Calculated properties

| Crystal | Symmetry | Theory | Mean atomic volume [Å^3/atom] | observed |
|---|---|---|---|---|
| AuSn | P4/mmm | rVV10 | 23.0 | AuSn (P63/mmc): volume 22.35 Å³/atom (diffraction) |